First-principles data

## SnSiGeO6 [P1], neutral H_{i}, 27-atom cell
DFT-PBEsol results
maximum host-atom displacement Δr_max: 0.395 angstrom

## δ-hafnium(III) nitride, neutral C_{i}, 32-atom cell
DFT-PBE results
maximum host-atom displacement Δr_max: 1.399 angstrom

## L11 PtCu (10-10), 6.3 Å film
DFT-PBE results
density of states within about 0.2 eV of the Fermi energy: 0.855 states/eV per atom

## InCu3O2 [R-3m], Pb_{In}, 1 in 4
PW91 results
remark: doubtful
density of states within about 0.4 eV of the Fermi energy: 0.181 states/eV per atom

## lithium hexafluorohafnate [P-31m]
DFT-r2SCAN results
remark: doubtful: it includes the strain energy of another functional's geometry
enthalpy of formation: -3.69 eV/atom

## MgZnO2 [R3m], neutral O vacancy (next to 3 Mg and 1 Zn), 28-atom cell
HSE06@PBE results
theoretical maximum bandgap in the neighbourhood of the Fermi energy: 2.836 eV
theoretical energy separation between the highest filled and lowest empty states: 2.836 eV
lab value: Mg0.5Zn0.5O (alloy): band gap 4.5 eV (film, metastable solid solution)

## B2 HfCo [Pm-3m]
DFT-PBEsol results
remark: not the ground state
mean atomic volume: 15.2 Å3/atom
lab value: volume 15.84 Å³/atom (diffraction)

## HfNCl [R-3m], neutral Hf vacancy, 24-atom cell
DFT (LDA) results
total magnetization of the cell: 2 μB
highest spin moment of any atom: 0.388 μB